SrCaAu2 [Fm-3m] by DFT-PBEsol (remark: without LO-TO splitting) -> maximum zone-center phonon frequency (no LO-TO splitting) 171 cm-1
HfTiSe2Te2 [P3m1], +2% biaxial strain in the (0001) plane by rVV10 -> calculated band gap 0.0 eV
monoclinic MgLa2TiO6 [C2/m], -1.2% uniaxial strain along [001] by DFT (LDA) -> calculated direct band gap 3.298 eV
hexagonal close-packed iridium by DFT-r2SCAN -> compression modulus 376 GPa; vs measured: Ir (fcc, Fm-3m): bulk modulus 355 GPa (300 K)
orthorhombic Mg2In [Pmmn] by MACE-MPA-0 (machine-learned potential) -> enthalpy of formation -0.1 eV per atom
rhombohedral K2H6GeO6 [R-3], on the lattice of K2H6PbO6 by DFT-r2SCAN -> static dielectric constant κ 8
orthorhombic RhGaS [Pmn2_1] by PET-MAD-S 1.6 (machine-learned potential) (remark: without LO-TO splitting) -> maximum zone-center phonon frequency (no LO-TO splitting) 388 cm-1
α′-CoFe by PET-OMat-S (machine-learned potential) -> enthalpy of formation -0.1 eV per atom
monoclinic Cu5Sn [C2] by DFT-HSE06 (remark: doubtful: it includes the strain energy of another functional's geometry) -> enthalpy of formation 0.0 eV per atom
rhombohedral Li2TlAsI6 [R-3] by DFT-HSE06 (remark: without LO-TO splitting) -> maximum zone-center phonon frequency (no LO-TO splitting) 240 cm-1
rhombohedral Sn2Ge3 [R-3m] by DFT-PBEsol -> calculated band gap 0.0 eV
tetragonal K2HgSnSe4 [I-42m], +1.5% biaxial strain in the (001) plane by DFT-HSE06 -> calculated band gap 2.4 eV; vs measured: unstrained K2HgSnSe4 (tetragonal): band gap 2.01 eV
monoclinic K3RbGe2As4 [Cm] by MS0 -> calculated band gap 1.3 eV
tetragonal Mn2P (dimanganese phosphide) [I4/mcm], +3.6% shear strain between [001] and [110] by DFT-r2SCAN -> density of states within about 0.2 eV of the Fermi energy 1.060 states/eV per atom, ΔE vs. the undeformed cell 4.715 meV per atom, shear stress τ 3.929 GPa
Au3Si [P63/mmc] by HSE12s -> density of states within about 0.2 eV of the Fermi energy 0.284 states/eV per atom
Heusler ScPd2Sn [Fm-3m] by OFR2 -> density of states within about 0.2 eV of the Fermi energy 0.467 states/eV per atom, mean Fermi velocity ⟨v_F⟩ 5.124 10⁵ m/s
trigonal Sn2NiF6 [P-3] by DFT (LDA) -> m_e* 2.99 m_0
MnP-type NiSi [Pnma], +1% biaxial strain in the (100) plane by DFT-PBEsol (remark: without LO-TO splitting) -> maximum zone-center phonon frequency (no LO-TO splitting) 405 cm-1; vs measured: NiSi (Pnma): highest zone-centre phonon 398 cm⁻¹ (film, Raman scattering at room temperature)
rhombohedral Mg3BeSTe3 [R3m] by B3LYP -> lowest zone-center optical phonon frequency (negative if imaginary) 71.46 cm-1
tetragonal KN3 [I4/mcm], -3% uniaxial strain along [100], other dimensions held by DFT-r2SCAN (remark: without LO-TO splitting) -> maximum zone-center phonon frequency (no LO-TO splitting) 2117 cm-1; vs measured: unstrained KN3 (I4/mcm): highest zone-centre phonon 2030 cm⁻¹ (powder, IR spectroscopy)
monoclinic Ca2AgAuO4 [C2/m] by MS0 -> m_e* 1.05 m_0
tetradymite (Te2Bi2S) by r²SCAN+D3(BJ) -> lowest zone-center optical phonon frequency (negative if imaginary) 36.00 cm-1, direction-averaged lattice contribution to the thermal conductivity at 300 K 2.040 W m-1 K-1, lattice thermal conductivity perpendicular to the c axis at 300 K 2.680 W m-1 K-1, c-axis phonon thermal conductivity κ_ph at T = 300 K 0.761 W m-1 K-1, average lattice thermal conductivity of the isotopically pure crystal at 300 K 2.046 W m-1 K-1
AlSe [C2/m] by B1WC -> calculated direct band gap 2.899 eV
orthorhombic tungsten monoboride, -2.4% uniaxial strain along [010] by DFT-r2SCAN -> volume per atom 10 Å^3/atom; vs measured: unstrained WB (I41/amd): volume 10.27 Å³/atom (diffraction)
2H-tungsten(IV) selenide, +2.25% biaxial strain in the (0001) plane, other dimensions held by HSE06+D3(BJ) -> calculated direct band gap 1.652 eV; vs measured: unstrained WSe2 (P63/mmc): smallest direct gap 1.62 eV (300 K, piezoreflectance)
rhombohedral ThOHI [R-3m] by SevenNet-0+D3(BJ) (machine-learned potential) -> lowest zone-center optical phonon frequency (negative if imaginary) 41.37 cm-1
zinc-blende beryllium monosulfide [F-43m], +1.5% biaxial strain in the (001) plane by MS-PBEl -> volume per atom 15 Å^3/atom
β-trisilicon tetranitride, +1.5% biaxial strain in the (0001) plane by PET-OMat-S (machine-learned potential) -> ΔE vs. the undeformed cell 7.763 meV per atom, mean in-plane normal stress in the tension-positive convention 7.664 GPa
rhombohedral dibismuth triselenide [R-3m], -1.5% uniaxial strain along [0001] by DFT (LDA) -> volume per atom 27 Å^3/atom; vs measured: unstrained Bi2Se3 (R-3m): volume 28.38 Å³/atom (diffraction)
tetragonal BaRuAs [P4/nmm] by DFT-HSE06 -> density of states within about 0.2 eV of the Fermi energy 0.466 states/eV per atom, G_VRH 20.43 GPa, Young's modulus (Voigt–Reuss–Hill average) 51.03 GPa, elastic stiffness constant C11 122.8 GPa, elastic stiffness constant C12 25.11 GPa, elastic stiffness constant C13 11.05 GPa
rhombohedral Mg3HgS2Se2 [R3m] by DFT-r2SCAN -> volume per atom 25 Å^3/atom
rhombohedral In2LuAlS6 [R3], on the lattice of Y2LuAlS6 by DFT-r2SCAN -> ⟨d_NN⟩ 2.534 angstrom, mean distance between the indium site and the 6 closest atoms 2.698 angstrom